Computed values

When Mn6SnGeC2 [P4/mmm] is calculated with PET-OMat-S (machine-learned potential), the elastic constant C44 is 49.07 GPa. We ran MACE-MPA-0 (machine-learned potential) on KLaHf2O6 [P4/mmm] and found that its elastic constant C44 is 76.81 GPa, its Poisson's ratio (Hill average) is 0.279, its longitudinal speed of sound in a polycrystal is 6.248 km/s, its transverse speed of sound in a polycrystal is 3.461 km/s and its elastic Debye temperature is 476.0 K. When tetragonal CuCoTi₂ [P4/mmm] is calculated with PET-OMat-S (machine-learned potential), the elastic constant C44 is 38.02 GPa, the Poisson's ratio (Hill average) is 0.409, the longitudinal speed of sound in a polycrystal is 5.212 km/s, the transverse speed of sound in a polycrystal is 2.048 km/s and the elastic Debye temperature is 288.0 K. When alpha-cristobalite SiO₂ [P4₁2₁2] is calculated with non-SCC DFTB (tight binding), the elastic constant C44 is 70.90 GPa. As measured, it has a C44 of 67.2 GPa (single crystal, Brillouin scattering). We ran r2SCAN+D3(BJ) on hexagonal Ca₃Ag₃PBi₂ [P-6] (remark: doubtful) and found that its elastic constant C44 is 37.75 GPa, its Poisson's ratio (Hill average) is 0.272, its longitudinal speed of sound in a polycrystal is 3.852 km/s, its transverse speed of sound in a polycrystal is 2.156 km/s and its elastic Debye temperature is 249.4 K. We ran rVV10 on cubic TiC [Fm-3m] (using the HfC cell parameters) and found that its elastic constant C44 is 126.8 GPa, its Poisson's ratio (Hill average) is 0.131, its longitudinal speed of sound in a polycrystal is 7.177 km/s, its transverse speed of sound in a polycrystal is 4.677 km/s and its elastic Debye temperature is 652.5 K. In experiments on unstrained TiC (face centered cubic, Fm-3m), the Poisson's ratio is 0.19. We ran rigid-ion Morse (force field) on ilmenite SnMgO₃ and found that its elastic constant C44 is 53.90 GPa, its Poisson's ratio (Hill average) is 0.301, its longitudinal speed of sound in a polycrystal is 6.607 km/s, its transverse speed of sound in a polycrystal is 3.525 km/s and its elastic Debye temperature is 520.2 K. We ran PET-OMAD-S (machine-learned potential) on rhombohedral Ag₂AuRuLu₄ [R-3m] and found that its elastic constant C44 is 30.76 GPa. We ran PET-MAD-S 1.6 (machine-learned potential) on rhombohedral ordered Sc₀.₈Ga₀.₂N [R-3m] and found that its elastic constant C44 is 121.3 GPa, its Poisson's ratio (Hill average) is 0.234, its longitudinal speed of sound in a polycrystal is 8.997 km/s, its transverse speed of sound in a polycrystal is 5.301 km/s and its elastic Debye temperature is 789.6 K. When tetragonal Ti₂ScKO₆ [P4/mmm] is calculated with PET-OMat-S (machine-learned potential), the elastic constant C44 is 39.40 GPa, the Poisson's ratio (Hill average) is 0.330, the longitudinal speed of sound in a polycrystal is 8.149 km/s, the transverse speed of sound in a polycrystal is 4.104 km/s and the elastic Debye temperature is 605.7 K. When tetragonal MoZrHf₂N₄ [P4mm] is calculated with PET-OMat-S (machine-learned potential), the elastic constant C44 is 57.68 GPa, the Poisson's ratio (Hill average) is 0.326, the longitudinal speed of sound in a polycrystal is 5.975 km/s, the transverse speed of sound in a polycrystal is 3.038 km/s and the elastic Debye temperature is 449.3 K. When Ti2HfCN2 [P3m1] is calculated with PET-OMAD-S (machine-learned potential), the elastic constant C44 is 191.2 GPa. We ran PET-OMAD-S (machine-learned potential) on CdHgSSe [P3m1] and found that its elastic constant C44 is 11.45 GPa, its Poisson's ratio (Hill average) is 0.383, its longitudinal speed of sound in a polycrystal is 3.308 km/s, its transverse speed of sound in a polycrystal is 1.440 km/s and its elastic Debye temperature is 161.9 K. We ran Stillinger-Weber (force field) on wurtzite CdSe and found that its elastic constant C44 is 28.94 GPa, its Poisson's ratio (Hill average) is 0.256, its longitudinal speed of sound in a polycrystal is 4.074 km/s, its transverse speed of sound in a polycrystal is 2.335 km/s and its elastic Debye temperature is 255.3 K. In experiments on it, the C44 is 13.4 GPa (hexagonal, single crystal, 298 K), the Poisson's ratio is 0.37, the longitudinal speed of sound is 3.57 km/s (single crystal, low temperature, resonant Brillouin scattering), the transverse speed of sound is 1.622 km/s (polycrystal, 295 K, ultrasonic pulse-echo) and the Debye temperature is 181.7 K (at 0 K). When Ba2PbTiO6 [P4/mmm] is calculated with MACE-MPA-0 (machine-learned potential), the elastic constant C44 is 66.12 GPa. When rhombohedral GaInNAs [R3m] is calculated with SevenNet-0 (machine-learned potential), the elastic constant C44 is 22.15 GPa, the Poisson's ratio (Hill average) is 0.443 and the Vickers hardness (empirical estimate) is 1.251 GPa. When cubic Sc [Fm-3m] is calculated with WC, the elastic constant C44 is 34.67 GPa, the Poisson's ratio (Hill average) is 0.304, the longitudinal speed of sound in a polycrystal is 5.237 km/s, the transverse speed of sound in a polycrystal is 2.781 km/s and the elastic Debye temperature is 322.7 K. In the lab, Sc (P63/mmc) shows a Poisson's ratio of 0.279 (polycrystal, 295 K), a longitudinal speed of sound of 5.57 km/s (polycrystal, transducer transit time) and a transverse speed of sound of 3.07 km/s (polycrystal, transducer transit time). In the lab, Sc (α, P63/mmc) shows a Debye temperature of 345.3 K (0 K, calorimetric). When trigonal ordered Ge₀.₂₅Si₀.₇₅ [P3m1] is calculated with MACE-MPA-0 (machine-learned potential), the elastic constant C44 is 42.40 GPa. We ran r2SCAN+rVV10 on tetragonal AuInO [P4/mmm] (remark: doubtful: it relaxed to a cell whose proportions differ from the given one's by over 8%) and found that its elastic constant C44 is -9.76 GPa. We ran optB88-vdW on fluorite-type LaH2 [Fm-3m] and found that its elastic constant C44 is 49.26 GPa, its Poisson's ratio (Hill average) is 0.287, its longitudinal speed of sound in a polycrystal is 4.739 km/s, its transverse speed of sound in a polycrystal is 2.589 km/s and its elastic Debye temperature is 348.3 K. In the lab, it shows a Debye temperature of 243 K. We ran MACE-MPA-0 (machine-learned potential) on tetragonal Zr₂LaNaO₆ [P4/mmm] and found that its elastic constant C44 is 46.95 GPa, its Poisson's ratio (Hill average) is 0.317, its longitudinal speed of sound in a polycrystal is 7.130 km/s, its transverse speed of sound in a polycrystal is 3.690 km/s and its elastic Debye temperature is 505.9 K. When Al4PAs3 [P3m1] is calculated with GFN1-xTB (tight binding), the elastic constant C44 is 24.08 GPa, the Poisson's ratio (Hill average) is 0.307, the Vickers hardness (empirical estimate) is 4.542 GPa, the longitudinal speed of sound in a polycrystal is 5.553 km/s, the transverse speed of sound in a polycrystal is 2.930 km/s and the elastic Debye temperature is 350.5 K. We ran PBE+D3 on tetragonal In₂Ba [P4/nmm] (remark: doubtful) and found that its elastic constant C44 is 10.81 GPa, its Poisson's ratio (Hill average) is 0.263, its longitudinal speed of sound in a polycrystal is 2.909 km/s, its transverse speed of sound in a polycrystal is 1.649 km/s and its elastic Debye temperature is 168.3 K. We ran r²SCAN on fluorite-type Al₂Pt and found that its elastic constant C44 is 50.40 GPa. When tetragonal MgCuFeMo [P4mm] is calculated with PET-OMat-S (machine-learned potential), the elastic constant C44 is 90.72 GPa, the Poisson's ratio (Hill average) is 0.318, the longitudinal speed of sound in a polycrystal is 5.222 km/s, the transverse speed of sound in a polycrystal is 2.699 km/s and the elastic Debye temperature is 369.8 K. We ran PET-MAD-S 1.6+D3(BJ) (machine-learned potential) on rhombohedral Al₂GaIn₂P₅ [R3m] and found that its elastic constant C44 is 34.85 GPa. When tetragonal ordered Si₀.₅Ge₀.₅O₂ [I-4m2] is calculated with rigid-ion Morse (force field), the elastic constant C44 is 128.1 GPa, the Poisson's ratio (Hill average) is 0.315, the longitudinal speed of sound in a polycrystal is 9.107 km/s, the transverse speed of sound in a polycrystal is 4.737 km/s and the elastic Debye temperature is 743.2 K. We ran SevenNet-0 (machine-learned potential) on ZrSiC2 [P63mc] and found that its elastic constant C44 is 41.32 GPa, its Poisson's ratio (Hill average) is 0.349, its longitudinal speed of sound in a polycrystal is 7.725 km/s, its transverse speed of sound in a polycrystal is 3.723 km/s and its elastic Debye temperature is 524.7 K. We ran DFT-LDA on tetragonal GaIn₂PAs₂ [I-4m2] (remark: doubtful) and found that its elastic constant C44 is 44.26 GPa, its Poisson's ratio (Hill average) is 0.279, its Vickers hardness (empirical estimate) is 5.072 GPa, its longitudinal speed of sound in a polycrystal is 4.529 km/s, its transverse speed of sound in a polycrystal is 2.507 km/s and its elastic Debye temperature is 284.9 K. When TiSiC2 [P63mc] is calculated with PET-OMAD-S (machine-learned potential), the elastic constant C44 is 49.78 GPa, the Poisson's ratio (Hill average) is 0.309, the longitudinal speed of sound in a polycrystal is 8.926 km/s, the transverse speed of sound in a polycrystal is 4.692 km/s and the elastic Debye temperature is 689.5 K. We ran PET-OMat-S (machine-learned potential) on tetragonal Al₂CuCo [P4/mmm] and found that its elastic constant C44 is 111.3 GPa, its Poisson's ratio (Hill average) is 0.296, its longitudinal speed of sound in a polycrystal is 6.230 km/s, its transverse speed of sound in a polycrystal is 3.355 km/s and its elastic Debye temperature is 481.3 K. We ran MACE-MPA-0 (machine-learned potential) on trigonal Nb₃CS₂ [P-3m1] and found that its elastic constant C44 is 54.80 GPa, its Poisson's ratio (Hill average) is 0.321, its longitudinal speed of sound in a polycrystal is 6.147 km/s, its transverse speed of sound in a polycrystal is 3.158 km/s and its elastic Debye temperature is 433.0 K.